Computed values

Au4Bi4O4SeS3 in Imm2 by DFT-PBEsol -> ΔH_f -0.67 eV/atom
monoclinic AcHO₂ in P2₁/m, (100) facet, t_film = 4.3 Å by r2SCAN+D3(BJ)-ATM -> ionisation energy 4.74 eV
rhombohedral Cd₂Zn₃S₃Se₂ in R3m, (112̄0) facet, t_film = 8.0 Å by DFT (LDA) -> ionisation energy 5.94 eV
orthorhombic BaCaCdPAs in Cmc2₁, (100) facet, t_film = 8.7 Å by DFT-HSE06 -> ionisation energy 3.98 eV
tetragonal Co₅Pd₃ in I4/mmm, neutral Co vacancy (next to 8 Co and 4 Pd), 32-site supercell, μ_Pd at the Pd-rich limit by DFT-PBEsol -> defect formation enthalpy ΔH_f 1.84 eV
monoclinic Ta₃Mo in P2₁/m, (010) facet, t_film = 9.2 Å by DFT-r2SCAN -> avg. NN distance r_NN 2.696 angstrom, film thickness (nucleus to nucleus) 6.878 angstrom, shortest interatomic distance 2.677 angstrom
Cu3Sn in P63/mmc, (0001) surface, 6.4 Å film by PET-MAD-S 1.6 (machine-learned potential) -> surface energy per unit area 1.07 J/m2
cubic MgZrPtPd in F4̄3m, (110) facet, t_film = 11.4 Å by r2SCAN+D3(BJ)+SOC (remark: doubtful: it includes the strain energy of another functional's geometry) -> surface energy per unit area 1.80 J/m2
K₂CuO₂, (110)-oriented film, approximately 11 Å thick, indexed in the ordered unit cell, with Co on the outermost Cu sites by DFT-HSE06 (remark: doubtful) -> calculated electronic band gap 1.92 eV
tetragonal RuPt₈ in I4/mmm by PET-OMat-S (machine-learned potential) -> volume per atom 15.4 A^3/atom
trigonal MgZn₂O₃ in P3̄m1, neutral antisite Zn on the Mg sublattice, simulation box of 48 atoms by DFT-r2SCAN -> calculated widest gap in the density of states around E_F 2.197 eV, calculated highest occupied to lowest unoccupied eigenvalue gap 2.197 eV; vs measured: MgZn2O3 (alloy, P63mc): band gap = 3.99 eV (film, optical transmission)
orthorhombic CsLiAg₂Br₄ in I222 by DD-RSH-CAM -> calculated electronic band gap 4.94 eV
Cs2WO2F4 in C2/m, (010) surface, 9.2 Å film by DFT-PBEsol -> ionisation energy 5.79 eV
tetragonal MgPd₂Zn in I4/mmm, neutral Pd vacancy, simulation box of 32 atoms by HSEsol -> electronic density of states near the Fermi level (within about 0.4 eV) 0.228 states/eV per atom
cubic USb in Fm3̄m, neutral U vacancy, simulation box of 32 atoms by DFT-PBEsol (remark: doubtful) -> net μ_spin per cell 38.13 μB
trigonal KCdBiCl₆ in P312, (112̄0) facet, t_film = 13.8 Å by DFT-HSE06 -> electron affinity χ 3.21 eV
NbMo6 in R-3 by DFT-HSE06 -> calculated electronic band gap 0.00 eV
hexagonal PtAu₃ in P6̄m2, (112̄0) facet, t_film = 8.4 Å by SCAN+rVV10 (remark: doubtful: it includes the strain energy of another functional's geometry) -> surface energy per unit area 1.49 J/m2
rhombohedral ZrTa₂WC₄ in R3m by DFT-r2SCAN -> calculated electronic band gap 0.00 eV
AuBi2Sb in R-3m, (11-20) surface, 10.7 Å film by DFT-HSE06 (remark: doubtful) -> electronic density of states near the Fermi level (within about 0.2 eV) 0.334 states/eV per atom
monoclinic ScNb₂O₆ in P2₁/c by DFT-PBEsol -> lowest zone-centre optic mode frequency (negative when imaginary) 97.70 1/cm
tetragonal YbPb in P4/mmm, (101) facet, t_film = 8.3 Å by DFT-r2SCAN -> WF 3.58 eV
tetragonal Sc₂BiO₂ in I4/mmm, (101) facet, t_film = 10.5 Å by DFT-r2SCAN -> avg. NN distance r_NN 2.247 angstrom, film thickness (nucleus to nucleus) 9.357 angstrom, shortest interatomic distance 1.953 angstrom
tetragonal Ge₂C in I4₁/amd, (110) facet, t_film = 7.4 Å by HISS -> WF 5.39 eV